With r2SCAN+rVV10, we obtain for Cs2Pb2O3 (I213) (at 300 K) a lattice thermal conductivity (k_L) of 1.1 W m⁻¹ K⁻¹, a k_L (no isotope scattering) of 1.1 W m⁻¹ K⁻¹, a lattice contribution to the thermal conductivity with 100 nm grains of 0.81 W m⁻¹ K⁻¹, a lattice thermal diffusivity α_L of 0.73 mm²/s, a constant-volume volumetric heat capacity ρc_v of 1.45 MJ/(m³ K) and a heat-capacity-weighted anharmonic linewidth (% of frequency) of 5.0.
In the lab, SnTe (Fm-3m) shows a thermal conductivity of 2.02 W/(m K) (polycrystal, 295 K, less the electrons' part, laser flash). Calculations on rhombohedral SnTe (at 300 K) with r2SCAN+rVV10 (remark: These force constants put the top of the spectrum at 143 cm⁻¹, where frozen waves give 133, so the fit is doubtful) yield a lattice thermal conductivity (k_L) of 2.5 W m⁻¹ K⁻¹, a k_L (no isotope scattering) of 2.6 W m⁻¹ K⁻¹, a lattice contribution to the thermal conductivity with 100 nm grains of 2.3 W m⁻¹ K⁻¹, a lattice thermal diffusivity α_L of 2.0 mm²/s, a constant-volume volumetric heat capacity ρc_v of 1.28 MJ/(m³ K) and a heat-capacity-weighted anharmonic linewidth (% of frequency) of 3.3.
With r2SCAN, we obtain for CdAl4O7 (C2/c) (at 300 K) a lattice thermal conductivity (k_L) of 8.4 W m⁻¹ K⁻¹, a k_L (no isotope scattering) of 8.5 W m⁻¹ K⁻¹, a lattice contribution to the thermal conductivity with 100 nm grains of 5.2 W m⁻¹ K⁻¹, a lattice thermal diffusivity α_L of 3.7 mm²/s, a constant-volume volumetric heat capacity ρc_v of 2.28 MJ/(m³ K) and a heat-capacity-weighted anharmonic linewidth (% of frequency) of 1.2.
Calculations on Rb2Al2Si3O10 (Fdd2) (at 300 K) with r2SCAN yield a κ_L along a of 0.78 W m⁻¹ K⁻¹, a lattice thermal conductivity along [010] of 0.94 W m⁻¹ K⁻¹ and a κ_lat (c axis) of 1.8 W m⁻¹ K⁻¹.
With r2SCAN+rVV10, we obtain for Ba3In2P4 (C2/c) (at 300 K) a κ_L along a of 1.7 W m⁻¹ K⁻¹, a lattice thermal conductivity along [010] of 1.6 W m⁻¹ K⁻¹ and a κ_lat (c axis) of 1.4 W m⁻¹ K⁻¹.
With r2SCAN+rVV10, we obtain for BaSrMnSe3 (Pnma) (at 600 K) a lattice thermal conductivity (k_L) of 0.80 W m⁻¹ K⁻¹, a k_L (no isotope scattering) of 0.81 W m⁻¹ K⁻¹, a lattice contribution to the thermal conductivity with 100 nm grains of 0.73 W m⁻¹ K⁻¹, a lattice thermal diffusivity α_L of 0.55 mm²/s, a constant-volume volumetric heat capacity ρc_v of 1.45 MJ/(m³ K) and a heat-capacity-weighted anharmonic linewidth (% of frequency) of 3.9.
Calculations on Zr5Sb3S (P6_3/mcm) (at 300 K) with r2SCAN (remark: metallic, and in good metals electrons carry most of the heat; the lattice part leaves out scattering by electrons, so may be too high) yield a κ_L along a of 3.5 W m⁻¹ K⁻¹, a lattice thermal conductivity along [010] of 3.5 W m⁻¹ K⁻¹ and a κ_lat (c axis) of 3.9 W m⁻¹ K⁻¹.
With r2SCAN+rVV10, we obtain for Sr4PBr5 (C2/m) (at 300 K) a κ_L along a of 1.0 W m⁻¹ K⁻¹, a lattice thermal conductivity along [010] of 1.8 W m⁻¹ K⁻¹ and a κ_lat (c axis) of 0.75 W m⁻¹ K⁻¹.
With r2SCAN, we obtain for AgAlO2 (P63/mmc) (at 300 K) a κ_L along a of 46 W m⁻¹ K⁻¹, a lattice thermal conductivity along [010] of 46 W m⁻¹ K⁻¹ and a κ_lat (c axis) of 38 W m⁻¹ K⁻¹.
Calculations on CuCo3Sn2S8 (Imm2) (at 600 K) with r2SCAN (remark: metallic, and in good metals electrons carry most of the heat; the lattice part leaves out scattering by electrons, so may be too high) yield a κ_L along a of 3.3 W m⁻¹ K⁻¹, a lattice thermal conductivity along [010] of 3.4 W m⁻¹ K⁻¹ and a κ_lat (c axis) of 3.5 W m⁻¹ K⁻¹.
With r2SCAN, we obtain for α-P3N5 (C2/c) (at 300 K) a lattice thermal conductivity (k_L) of 9.2 W m⁻¹ K⁻¹, a k_L (no isotope scattering) of 9.3 W m⁻¹ K⁻¹, a lattice contribution to the thermal conductivity with 100 nm grains of 7.3 W m⁻¹ K⁻¹, a lattice thermal diffusivity α_L of 5.1 mm²/s, a constant-volume volumetric heat capacity ρc_v of 1.82 MJ/(m³ K) and a heat-capacity-weighted anharmonic linewidth (% of frequency) of 1.7.
Calculations on SrScO(AsO4) (C2/c) (at 600 K) with r2SCAN yield a κ_L along a of 1.8 W m⁻¹ K⁻¹, a lattice thermal conductivity along [010] of 1.5 W m⁻¹ K⁻¹ and a κ_lat (c axis) of 1.7 W m⁻¹ K⁻¹.
Calculations on AgInTeSe (I212121) (at 300 K) with r2SCAN+rVV10 yield a κ_L along a of 0.70 W m⁻¹ K⁻¹, a lattice thermal conductivity along [010] of 0.78 W m⁻¹ K⁻¹ and a κ_lat (c axis) of 0.65 W m⁻¹ K⁻¹.
Calculations on CsZn4(BO3)3 (P2/c) (at 600 K) with r2SCAN yield a lattice thermal conductivity (k_L) of 1.0 W m⁻¹ K⁻¹, a k_L (no isotope scattering) of 1.0 W m⁻¹ K⁻¹, a lattice contribution to the thermal conductivity with 100 nm grains of 0.96 W m⁻¹ K⁻¹, a lattice thermal diffusivity α_L of 0.38 mm²/s, a constant-volume volumetric heat capacity ρc_v of 2.74 MJ/(m³ K) and a heat-capacity-weighted anharmonic linewidth (% of frequency) of 7.4.
With r2SCAN+U, we obtain for BaSm2NiO5 (Immm) (at 300 K) a lattice thermal conductivity (k_L) of 2.7 W m⁻¹ K⁻¹, a k_L (no isotope scattering) of 2.8 W m⁻¹ K⁻¹, a lattice contribution to the thermal conductivity with 100 nm grains of 2.3 W m⁻¹ K⁻¹, a lattice thermal diffusivity α_L of 1.1 mm²/s, a constant-volume volumetric heat capacity ρc_v of 2.44 MJ/(m³ K) and a heat-capacity-weighted anharmonic linewidth (% of frequency) of 5.2.
With r2SCAN, we obtain for BiMg2InO6 (R3) (at 300 K) a κ_L along a of 11 W m⁻¹ K⁻¹, a lattice thermal conductivity along [010] of 11 W m⁻¹ K⁻¹ and a κ_lat (c axis) of 11 W m⁻¹ K⁻¹.
Calculations on BaMn(BO3)2 (R-3) (at 600 K) with r2SCAN+U yield a κ_L along a of 4.3 W m⁻¹ K⁻¹, a lattice thermal conductivity along [010] of 4.3 W m⁻¹ K⁻¹ and a κ_lat (c axis) of 1.5 W m⁻¹ K⁻¹.
Calculations on V2MoSiO6 (P1) (at 300 K) with r2SCAN+U yield a κ_L along a of 12 W m⁻¹ K⁻¹, a lattice thermal conductivity along [010] of 12 W m⁻¹ K⁻¹ and a κ_lat (c axis) of 15 W m⁻¹ K⁻¹.
As measured, Cu3AsS4 (Pmn21) has a thermal conductivity of 3.02 W/(m K) (300 K) and a thermal conductivity of 3.02 W/(m K) (enargite). With r2SCAN, we obtain for orthorhombic Cu3AsS4 (at 300 K) a κ_L along a of 4.6 W m⁻¹ K⁻¹, a lattice thermal conductivity along [010] of 4.3 W m⁻¹ K⁻¹ and a κ_lat (c axis) of 5.2 W m⁻¹ K⁻¹.
Calculations on CrPSe3S (C2/m) (at 300 K) with r2SCAN+rVV10 yield a κ_L along a of 7.0 W m⁻¹ K⁻¹, a lattice thermal conductivity along [010] of 4.7 W m⁻¹ K⁻¹ and a κ_lat (c axis) of 1.1 W m⁻¹ K⁻¹.
Calculations on orthorhombic BeSiN2 (Pna2_1) (at 300 K) with r2SCAN yield a lattice thermal conductivity (k_L) of 140 W m⁻¹ K⁻¹, a k_L (no isotope scattering) of 150 W m⁻¹ K⁻¹, a lattice contribution to the thermal conductivity with 100 nm grains of 55 W m⁻¹ K⁻¹, a lattice thermal diffusivity α_L of 57 mm²/s, a constant-volume volumetric heat capacity ρc_v of 2.52 MJ/(m³ K) and a heat-capacity-weighted anharmonic linewidth (% of frequency) of 0.16.
Calculations on CaAl12O19 (P6_3mc) (at 300 K) with r2SCAN yield a lattice thermal conductivity (k_L) of 3.2 W m⁻¹ K⁻¹, a k_L (no isotope scattering) of 3.2 W m⁻¹ K⁻¹, a lattice contribution to the thermal conductivity with 100 nm grains of 3.1 W m⁻¹ K⁻¹, a lattice thermal diffusivity α_L of 1.1 mm²/s, a constant-volume volumetric heat capacity ρc_v of 2.93 MJ/(m³ K) and a heat-capacity-weighted anharmonic linewidth (% of frequency) of 2.8.
With r2SCAN, we obtain for KPt2S3 (R-3m) (at 300 K) a lattice thermal conductivity (k_L) of 3.5 W m⁻¹ K⁻¹, a k_L (no isotope scattering) of 3.5 W m⁻¹ K⁻¹, a lattice contribution to the thermal conductivity with 100 nm grains of 2.3 W m⁻¹ K⁻¹, a lattice thermal diffusivity α_L of 2.2 mm²/s, a constant-volume volumetric heat capacity ρc_v of 1.61 MJ/(m³ K) and a heat-capacity-weighted anharmonic linewidth (% of frequency) of 1.3.
With r2SCAN+rVV10, we obtain for Ca5MgTe6 (C2/m) (at 300 K) a κ_L along a of 4.9 W m⁻¹ K⁻¹, a lattice thermal conductivity along [010] of 4.6 W m⁻¹ K⁻¹ and a κ_lat (c axis) of 4.8 W m⁻¹ K⁻¹.